Computed values

* zinc-blende CdSe, +0.5% biaxial strain in the (001) plane: PBE electron effective mass 0.06 m_e [measured: CdSe (F-43m): electron mass 0.119 m_e (film, doped, 10.5 nm, 4.2 K, cyclotron resonance)]
* corundum-type Ga2O3: PET-OMAD-S (machine-learned potential) bulk modulus 211 GPa [measured: bulk modulus 220 GPa (powder, synchrotron X-ray diffraction in a diamond-anvil cell)]